Calculated properties

formula, symmetry, method, remark, result, lab value
Sr7Cu8NiO16, Cm, r2SCAN+U, the magnetic order is undecided, largest local moment 1.70 μ_B; magnetization 0.06 T; energy gain of the FM state over the most stable alternative spin configuration -66 meV per magnetic atom, -
NdMg₅Sb₄, P3̄m1, r2SCAN+rVV10, 4f moments left out, net spin moment 0.00 Bohr magnetons per atom, -
BaMn₂Ru₄O₁₁, P6₃mc, DFT (r2SCAN), -, E_f -1.64 eV atom⁻¹, -
silver(I) molybdate (Ag₂MoO₄), Fd3̄m, hybrid DFT (HSE06), -, computed minimum direct band gap 3.60 eV, "optical gap = 3.38 eV (the highest of five samples, the lowest being 3.30 eV, at an unstated temperature, by diffuse reflectance, on a powder)"
Hf₄CuSi₄(0 0 1) surface, C2/m, the study of adsorption in the RPA (on RPBE's orbitals and structures), -, energy of on-top CO relative to the most favourable alternative site in the random-phase approximation 0.24 eV, -
A15 Mo₃Ge, -, DFT (r2SCAN), -, shear modulus 127 GPa; modulus of elasticity in tension 327 GPa, -
MgBeGe₂As₄, I4̄, DFT (r2SCAN), -, shear modulus 39 GPa; modulus of elasticity in tension 99 GPa, -
Sr₂CoGe₂O₇, P4̄2₁m, r2SCAN+U, -, shear modulus 35 GPa; modulus of elasticity in tension 92 GPa, -